Simulation summary

Compound, Symmetry, System, Theory, Remark, Highest zone-center phonon [cm⁻¹], measured
delta′-Ti2N, -, biaxially strained by -1% in the (001) plane, PET-OMat-S (machine-learned potential), without LO-TO splitting, 643, -
rhombohedral HgCdSSe, R3m, -, DFT (LDA), without LO-TO splitting, 265, -
hexagonal LaPtAs, P-6m2, -, MACE-MPA-0 (machine-learned potential), without LO-TO splitting, 172, -
rocksalt InAs, Fm-3m, biaxially strained by -1% in the (001) plane, hybrid DFT (HSE06), without LO-TO splitting, 127, "unstrained InAs (F-43m): highest zone-centre phonon 217 cm⁻¹ (at room temperature, by Raman scattering)"
monoclinic Al2PSb, Cm, -, PET-OMAD-S (machine-learned potential), without LO-TO splitting, 415, -
KZn2AlS4, I-42m, -, DFT-PBEsol, without LO-TO splitting, 453, -
monoclinic W2SnS3Se3, Cm, biaxially strained by +0.8% in the (001) plane, rVV10, without LO-TO splitting, 355, -
orthorhombic V2B3, Cmcm, biaxially strained by +2% in the (001) plane, MACE-MPA-0 (machine-learned potential), without LO-TO splitting, 909, -
ScWF6, Fm-3m, -, DFT (r2SCAN), without LO-TO splitting, 591, -
Ni2CuAl, I4/mmm, -, hybrid DFT (HSE06), without LO-TO splitting, 317, -
Mo2RuCu, Cmmm, -, DFT-PBEsol, without LO-TO splitting, 247, -
rhombohedral TlHF2, R-3m, uniaxial [0001] strain of -0.5%, DFT-PBEsol, without LO-TO splitting, 1451, -
tetragonal Na2CsNbO4, I-42m, -, DFT (r2SCAN), without LO-TO splitting, 808, -
hexagonal Ti4C2SSe, P-6m2, -, MACE-MPA-0 (machine-learned potential), without LO-TO splitting, 472, -
tetragonal WRu5Si4, P4/mmm, -, PET-MAD-S 1.6 (machine-learned potential), without LO-TO splitting, 440, -
tetragonal Pd3Au, I4/mmm, -, HISS, doubtful: it relaxed to a cell whose proportions differ from the given one's by over 8%; without LO-TO splitting, 195, -
tetragonal Ta3Au2, I4/mmm, -, DFT-PBEsol, without LO-TO splitting, 183, -
rhombohedral Fr4ZnSb2, R-3m, -, rVV10, without LO-TO splitting, 259, -
tetragonal AlP, P4_2/mnm, "(100)-plane biaxial strain: +3%, cell clamped out of plane", DFT (LDA), without LO-TO splitting, 427, -
monoclinic Na2ScPS4, P2/m, -, DFT (r2SCAN), without LO-TO splitting, 366, -
orthorhombic HfMo3C4, Cmmm, -, PET-OMat-S (machine-learned potential), without LO-TO splitting, 686, -
CaZn4Te5, I-4m2, -, DFT-PBEsol, without LO-TO splitting, 244, -
monoclinic Pb2Cd2S3Te, Cm, uniaxial [010] strain of -0.8%, DFT (r2SCAN), doubtful: this method may have relaxed the cell to another structure than the given one; without LO-TO splitting, 237, -
trigonal Pd2In3, P-3m1, "(0001)-plane biaxial strain: -2.4%, cell clamped out of plane", HSE03, "doubtful: the k-mesh, or the interpolation on it, may be too coarse; without LO-TO splitting", 193, -
chalcopyrite CuBS2, -, biaxially strained by +2.25% in the (100) plane, r2SCAN+D3(BJ)-ATM, without LO-TO splitting, 641, -
cubic ZrTaHf2, Fm-3m, -, PET-OMAD-S (machine-learned potential), without LO-TO splitting, 148, -
VRhZn, P4/nmm, -, PET-OMAD-S (machine-learned potential), without LO-TO splitting, 308, -
CaCl2-type GeO2, Pnnm, P = 4.5 GPa, MACE-MPA-0 (machine-learned potential), without LO-TO splitting, 799, "GeO2 (rutile, P42/mnm) at ambient pressure: highest zone-centre phonon 870 cm⁻¹ (single crystal, B2g, Raman)"
tetragonal LaAsTe, P4/nmm, -, MACE-MPA-0 (machine-learned potential), without LO-TO splitting, 144, -
orthorhombic Sc2ZrN3, Immm, -, SevenNet-l3i5 (machine-learned potential), without LO-TO splitting, 535, -
tetragonal Pt8Ni2ZnHg, I4/mmm, -, DFT-PBEsol, without LO-TO splitting, 248, -
orthorhombic Au3Cu5, Cmmm, biaxially strained by -2.4% in the (001) plane, DFT-PBEsol, without LO-TO splitting, 228, -